Simulation summary

With HSE, we obtain for MoO6Sc3 [R-3] a theoretical least direct gap of 3.15 eV.
Calculations on ErLiS2 [R-3m] with r²SCAN (remark: 4f levels left out) yield a theoretical least direct gap of 3.48 eV.
Calculations on Br4Cl2Li3Y [C2] with HSE yield a theoretical least direct gap of 5.36 eV and a theoretical band gap with spin-orbit coupling of 5.27 eV.
With HSE, we obtain for Na2Ag2ThTe4 [C2/m] a theoretical least direct gap of 1.05 eV, a theoretical band gap with spin-orbit coupling of 0.97 eV and a theoretical least direct gap with spin-orbit coupling of 0.97 eV.
With HSE, we obtain for ZnAu2F8 [P21/c] a theoretical least direct gap of 4.01 eV, a theoretical band gap with spin-orbit coupling of 3.86 eV and a theoretical least direct gap with spin-orbit coupling of 3.92 eV.
Calculations on Y3(BO3)S3 [P-1] with HSE yield a theoretical least direct gap of 2.49 eV and a theoretical band gap with spin-orbit coupling of 2.46 eV.
Calculations on AsBr2Cs5S4 [Amm2] with HSE yield a theoretical least direct gap of 3.40 eV and a theoretical band gap with spin-orbit coupling of 3.37 eV.
With HSE, we obtain for Sr2Te3Zn [Pnma] a theoretical least direct gap of 2.16 eV, a theoretical band gap with spin-orbit coupling of 1.91 eV and a theoretical least direct gap with spin-orbit coupling of 1.91 eV.
Calculations on FrPd2F5 [Imma] with HSE yield a theoretical least direct gap of 2.73 eV.
With HSE, we obtain for F8PaRb2Tl [I-4m2] a theoretical least direct gap of 4.93 eV, a theoretical band gap with spin-orbit coupling of 4.69 eV and a theoretical least direct gap with spin-orbit coupling of 4.72 eV.
With HSE, we obtain for AgBiP2Se6 [R-3] a theoretical least direct gap of 2.06 eV, a theoretical band gap with spin-orbit coupling of 1.59 eV and a theoretical least direct gap with spin-orbit coupling of 1.59 eV. Experimentally, it has a smallest direct gap of 1.67 eV (at 20 K, by thermoreflectance, on a thin flake) and a band gap of 1.4 eV (powder, 295 K, diffuse reflectance).
Calculations on V2Se3 [P1] with HSE yield a theoretical least direct gap of 1.09 eV.
Calculations on GeK3Se3 [C2/m] with HSE yield a theoretical least direct gap of 2.88 eV and a theoretical band gap with spin-orbit coupling of 2.83 eV.
With HSE, we obtain for CrKO8W2 [P-3m1] a theoretical least direct gap of 4.84 eV and a theoretical band gap with spin-orbit coupling of 4.62 eV.
Calculations on Na3Te6Ti2V [C2/m] with HSE yield a theoretical least direct gap of 0.64 eV.
With HSE, we obtain for CH4O2N2 [P212121] a theoretical least direct gap of 7.24 eV and a theoretical band gap with spin-orbit coupling of 7.24 eV.
With r²SCAN, we obtain for Cs2O4OsRb [C2] a theoretical least direct gap of 0.57 eV and a theoretical band gap with spin-orbit coupling of 0.46 eV.
With HSE, we obtain for Ag2F8GeHg [P2/m] a theoretical least direct gap of 2.87 eV, a theoretical band gap with spin-orbit coupling of 2.83 eV and a theoretical least direct gap with spin-orbit coupling of 2.83 eV.
With HSE, we obtain for Bi2Cl2SeTe [P3m1] a theoretical least direct gap of 1.67 eV, a theoretical band gap with spin-orbit coupling of 0.67 eV and a theoretical least direct gap with spin-orbit coupling of 0.70 eV.
With GW (G₀W₀@r2SCAN), we obtain for GaO6TeY [P-31c] a theoretical least direct gap of 6.17 eV, a quasiparticle weight at valence top of 0.78, a quasiparticle weight at conduction bottom of 0.83, a theoretical band gap with spin-orbit coupling of 6.10 eV and a theoretical least direct gap with spin-orbit coupling of 6.17 eV.
Calculations on α-lanthanum metaborate with HSE yield a theoretical least direct gap of 7.40 eV and a theoretical band gap with spin-orbit coupling of 7.36 eV.
With HSE, we obtain for AgAu2O4 [I41/a] a theoretical least direct gap of 1.53 eV.
Calculations on CsInNpCl6 [P312] with HSE yield a theoretical least direct gap of 2.38 eV.
Calculations on O2PbRb [P-1] with HSE yield a theoretical least direct gap of 2.90 eV, a theoretical band gap with spin-orbit coupling of 2.74 eV and a theoretical least direct gap with spin-orbit coupling of 2.91 eV.
Calculations on iodine monobromide [Cmcm] with HSE yield a theoretical least direct gap of 2.45 eV, a theoretical band gap with spin-orbit coupling of 2.23 eV and a theoretical least direct gap with spin-orbit coupling of 2.35 eV.
With HSE, we obtain for CuGaZrSe3 [Cmcm] a theoretical least direct gap of 0.96 eV and a theoretical band gap with spin-orbit coupling of 0.92 eV.
With HSE, we obtain for Ba2Cu3CmO6 [P4/mmm] a theoretical least direct gap of 2.71 eV.
With HSE, we obtain for Co2La3O9 [Cc] a theoretical least direct gap of 1.91 eV.
Calculations on Cl6LiRb2V [C2/m] with HSE yield a theoretical least direct gap of 3.13 eV.
Calculations on KLaSiTe4 [P21] with HSE yield a theoretical least direct gap of 1.96 eV, a theoretical band gap with spin-orbit coupling of 1.73 eV and a theoretical least direct gap with spin-orbit coupling of 1.74 eV.
Calculations on SrScH5 [C2/c] with HSE yield a theoretical least direct gap of 3.27 eV and a theoretical band gap with spin-orbit coupling of 2.56 eV.
With HSE, we obtain for Nd2O3 [Ia-3] (remark: 4f levels left out) a theoretical least direct gap of 5.17 eV. Measurements on Nd2O3 (C-form, Ia-3) find an optical gap of 4.0 eV (film, 298 K, UV absorption edge).